DFT results

According to PET-OMat-S (machine-learned potential), NbTaN2 (space group Pmm2, no. 25) (under biaxial strain of +1% in the (001) plane) has an elastic strain energy of 5.010 meV atom⁻¹ and a mean in-plane stress σ∥ (positive = tensile) of 7.139 GPa.
According to PET-OMAD-S (machine-learned potential), vacancy-ordered double perovskite SnCs2Cl6 (under biaxial strain of -1% in the (110) plane) has a cell volume per atom of 30.4 Å3/atom. When unstrained SnCs2Cl6 (Fm-3m) is measured, the volume is 30.97 Å³/atom (diffraction).
At the mBJ level, CsAlSeTe (space group Fmmm) shows a calculated electronic band gap of 2.85 eV.
According to PET-OMat-S (machine-learned potential), Sn2LaKSe6 (space group P4/mmm, no. 123) has a cell volume per atom of 30.0 Å3/atom.